With DFT-r2SCAN, we obtain for Ta2AsP [P-6m2] a density of states N(E) averaged over approximately EF ± 0.2 eV of 0.142 states/eV per atom. Calculations on ZrN [P63/mmc] with rev-vdW-DF2 yield a density of states N(E) averaged over approximately EF ± 0.2 eV of 0.269 states/eV per atom. Calculations on SnGe [P63/mmc] with DFT-r2SCAN (remark: doubtful) yield a density of states N(E) averaged over approximately EF ± 0.2 eV of 0.445 states/eV per atom and a total-energy difference E − E_F222 of 17.25 meV/atom. With GFN1-xTB (tight binding), we obtain for Si7C [Amm2] a density of states N(E) averaged over approximately EF ± 0.2 eV of 0.129 states/eV per atom. Calculations on TiPdSi2 [Pmn21] (-1.5% biaxial strain in the (001) plane) with DFT-PBE yield a density of states N(E) averaged over approximately EF ± 0.2 eV of 0.417 states/eV per atom, a strain-induced change in total energy of 5.194 meV/atom and an average in-plane normal stress (+ tensile, − compressive) of -3.931 GPa. With DFT-PBE, we obtain for L12 Pt3Fe [Pm-3m] (remark: not the ground state) a density of states N(E) averaged over approximately EF ± 0.2 eV of 1.075 states/eV per atom, an average band velocity magnitude at EF of 3.189 10⁵ m/s, a spin polarization near the Fermi level of -34.51 %, a Hill-averaged shear modulus GH of 80.14 GPa, a polycrystalline Young's modulus (Hill) of 214.8 GPa and a single-crystal elastic constant C11 of 301.4 GPa. With DFT-r2SCAN, we obtain for YNi2B2C [I4/mmm] a density of states N(E) averaged over approximately EF ± 0.2 eV of 0.475 states/eV per atom. Calculations on WTiO4 [Cmmm] ((100) biaxial strain, ε = -1.5%) with TPSS yield a density of states N(E) averaged over approximately EF ± 0.2 eV of 0.573 states/eV per atom. With MS2, we obtain for CsPdIn [F-43m] (under 1.5 GPa pressure) a density of states N(E) averaged over approximately EF ± 0.2 eV of 0.445 states/eV per atom and an average band velocity magnitude at EF of 3.578 10⁵ m/s. Calculations on a sheet of Hf2TaS2Se4 (+0.75% biaxial strain in its plane) with DFT-PBEsol yield a density of states N(E) averaged over approximately EF ± 0.2 eV of 0.315 states/eV per atom, a strain-induced change in total energy of 1.198 meV/atom and a mean normal membrane stress (tension positive) of 0.702 N/m. Calculations on NbC [P63/mmc] (using the NbN cell parameters) with DFT-PBE yield a density of states N(E) averaged over approximately EF ± 0.2 eV of 0.546 states/eV per atom, an average band velocity magnitude at EF of 4.294 10⁵ m/s, a Hill-averaged shear modulus GH of 135.5 GPa, a polycrystalline Young's modulus (Hill) of 360.5 GPa, a single-crystal elastic constant C11 of 621.4 GPa and a single-crystal elastic constant C12 of 238.6 GPa. In experiments on unstrained NbC (Fm-3m), the shear modulus is 167 GPa (average shear modulus) and the Young's modulus is 580 GPa. Calculations on NiPt [P-6m2] (+3.6% uniaxial strain parallel to [0001]) with DFT (LDA) yield a density of states N(E) averaged over approximately EF ± 0.2 eV of 1.787 states/eV per atom, an average band velocity magnitude at EF of 2.487 10⁵ m/s, a spin polarization near the Fermi level of -72.87 %, a maximum spin magnetic moment on a single atom of 0.759 μ_B and a σ_uniaxial (tensile > 0) of 9.483 GPa. As measured, unstrained Ni0.5Pt0.5 (alloy, Fm-3m) has an ordered moment of 0.28 μB (for Ni, magnetic diffuse neutron scattering). With DFT-r2SCAN, we obtain for Hf3Co3GeSi2 [P-62m] a density of states N(E) averaged over approximately EF ± 0.2 eV of 0.487 states/eV per atom, a spin polarization near the Fermi level of 9.29 % and a maximum spin magnetic moment on a single atom of 0.617 μ_B. With DFT (LDA), we obtain for Ta2Nb3N5 [R-3m] a density of states N(E) averaged over approximately EF ± 0.2 eV of 0.458 states/eV per atom. With DFT (LDA), we obtain for TiS2 [P42/nmc] (under 8 GPa pressure) (remark: doubtful) a density of states N(E) averaged over approximately EF ± 0.2 eV of 0.132 states/eV per atom. With DFT (LDA), we obtain for BiMnO3 [R3c] (remark: doubtful) a density of states N(E) averaged over approximately EF ± 0.2 eV of 0.139 states/eV per atom. With DFT-PBEsol, we obtain for Sn2Pb5Si [P3m1] a density of states N(E) averaged over approximately EF ± 0.2 eV of 0.310 states/eV per atom. Calculations on Sr2Zr2P3Cl3 [Amm2] (under 0.5 GPa pressure) with DFT-PBE (remark: doubtful) yield a density of states N(E) averaged over approximately EF ± 0.2 eV of 0.102 states/eV per atom. With DFT (LDA), we obtain for AgAl [Cmmm] a density of states N(E) averaged over approximately EF ± 0.2 eV of 0.262 states/eV per atom and an average band velocity magnitude at EF of 10.59 10⁵ m/s. With DFT (LDA), we obtain for CuRu3Al2 [P-3m1] (using the NbRu3Al2 cell parameters) a density of states N(E) averaged over approximately EF ± 0.2 eV of 1.243 states/eV per atom. Calculations on Fe2CoPdNi4 [Pmmm] (-2.25% uniaxial strain along [010]) with DFT-PBE yield a density of states N(E) averaged over approximately EF ± 0.2 eV of 0.706 states/eV per atom, a spin polarization near the Fermi level of -58.90 % and a maximum spin magnetic moment on a single atom of 2.848 μ_B. With MS2, we obtain for TeMoO6 [P4/mmm] (remark: doubtful: the average over energy may be far from the value at the Fermi level itself, and can even change the other way) a density of states N(E) averaged over approximately EF ± 0.2 eV of 0.072 states/eV per atom. With PBE+D3(BJ), we obtain for CsLiCu2Cl6 [I-4m2] (under 1.5 GPa pressure) a density of states N(E) averaged over approximately EF ± 0.2 eV of 0.188 states/eV per atom. With DFT-PBE, we obtain for Zr2MoN3 [P-3m1] (-2.4% uniaxial strain parallel to [0001]) a density of states N(E) averaged over approximately EF ± 0.2 eV of 0.530 states/eV per atom.